| Crystal | Symmetry | Functional | Magnetic moment per atom [Bohr magnetons per atom] | measured |
|---|---|---|---|---|
| double perovskite Ca₂O₆SbSc | - | r2SCAN meta-GGA | 0.00 | - |
| ClF₈OSb | Pna2₁ | r2SCAN+rVV10 | 0.00 | - |
| Fe₉Ga₇O₂₄ | P1 | r2SCAN meta-GGA | 0.00 | - |
| Be₁₇Nb₂ | R3̄m | r2SCAN meta-GGA | 0.00 | - |
| Ba₄S₅Sn | I4 | r2SCAN+rVV10 | 0.00 | - |
| CrTiSe4 | P2/m | r2SCAN meta-GGA | 0.40 | - |
| OSn₃Zr₅ | P6₃/mcm | DFT (PBEsol) | 0.00 | - |
| CdO₆Sr₂Te | C2/m | r2SCAN meta-GGA | 0.00 | - |
| CaPb₃Se₄ | Cmmm | r2SCAN+rVV10 | 0.00 | - |
| MoNa₂O₄ | Fd3̄m | r2SCAN meta-GGA | 0.00 | - |
| Ba₂CaFO₅Sb | I4mm | r2SCAN meta-GGA | 0.00 | - |
| FeCu | P4/mmm | r2SCAN meta-GGA | 1.45 | FeCu (alloy, Fm-3m): saturation moment per atom 1.162 μB (0 K, saturation magnetization) |
| ordered WTe₀.₅S₁.₅ | P3m1 | r2SCAN+rVV10 | 0.00 | - |
| dolomite (C₂CaMgO₆) | - | r2SCAN meta-GGA | 0.00 | - |
| antifluorite Li₂S | Fm3̄m | r2SCAN meta-GGA | 0.00 | - |
| o-LuMnO₃ | - | r2SCAN+U | 0.80 | - |